Calculated properties

Task: estimate the DFT (PBEsol) result for ordered CdSe$_{0.5}$Te$_{0.5}$ (C222, orthorhombic) (C222 order).
Answer: computed band gap 0.48 eV

Q: What does r2SCAN meta-GGA give for hcp Hf (P6$_3$/mmc, hexagonal) (+0.75% biaxial strain in the (10-10) plane)?
A: The mean atomic volume is 22.4 Å3/atom.
Measurements on unstrained Hf (P63/mmc) find a volume of 22.35 Å³/atom (diffraction).

Task: estimate the DFT (PBEsol) result for ordered Hf$_{0.5}$Zr$_{0.5}$O$_2$ (Pmmn, orthorhombic) (+1.5% biaxial strain in the (001) plane, other dimensions held) (remark: doubtful).
Answer: hole conductivity effective mass (directional harmonic mean) 1.435 m_0

Q: What does PET-MAD-S 1.6+D3(BJ) (machine-learned potential) give for PbCaF$_4$ (R$\bar{3}$m, rhombohedral)?
A: The mean atomic volume is 15.3 Å3/atom.

Task: estimate the DFT (PBE) result for Ca3ZnF8 (Cmmm) (remark: doubtful).
Answer: hole conductivity effective mass (directional harmonic mean) 3.773 m_0

Task: estimate the r2SCAN meta-GGA result for triple perovskite Ba$_3$CoTa$_2$O$_9$.
Answer: mean atomic volume 13.6 Å3/atom

Task: estimate the DFT-LDA result for CdSnO$_3$ (C2/m, monoclinic) (-2% biaxial strain in the (001) plane).
Answer: mean in-plane normal stress in the tension-positive convention -2.463 GPa

Task: estimate the r²SCAN+D3(BJ) result for SnS2 (P42/nmc).
Answer: mean atomic volume 25.9 Å3/atom

Q: What does DFT (PBE) give for AuCuSn$_2$ (P$\bar{3}$m1, trigonal)?
A: The bulk modulus B$_0$ is 76 GPa.

Task: estimate the GW (G0W0@PBE) result for orthorhombic perovskite RbNbO$_3$ (-3% biaxial strain in the (001) plane).
Answer: computed band gap 3.60 eV

Task: estimate the SCAN result for In$_2$CTe (R$\bar{3}$m, rhombohedral).
Answer: DOS near E$_F$ (about ±0.2 eV) 0.315 states/eV per atom and mean Fermi speed 8.355 10⁵ m/s

Task: estimate the DFT-LDA result for PdNiGe2 (Pmn21) (+1% uniaxial strain along [001], other dimensions held).
Answer: DOS near E$_F$ (about ±0.2 eV) 0.343 states/eV per atom

Task: estimate the PBE+U result for MgGd$_2$Co$_6$Ni$_3$ (R3m, rhombohedral).
Answer: largest on-site spin moment 7.060 μB

Task: estimate the PET-MAD-S 1.6 (machine-learned potential) result for ordered Mg$_{0.25}$Zn$_{0.75}$O (P3m1, trigonal).
Answer: mean atomic volume 11.8 Å3/atom

Task: estimate the PET-MAD-S 1.6 (machine-learned potential) result for Ta$_5$TiC$_6$ (C2/m, monoclinic) (+1.5% biaxial strain in the (001) plane).
Answer: energy difference ΔE with respect to the unstrained lattice 5.960 meV per atom and mean in-plane normal stress in the tension-positive convention 5.819 GPa

Q: What does DFT-LDA give for NbRe$_3$S$_4$Te$_4$ (R3m, rhombohedral)?
A: The DOS near E$_F$ (about ±0.4 eV) is 0.387 states/eV per atom.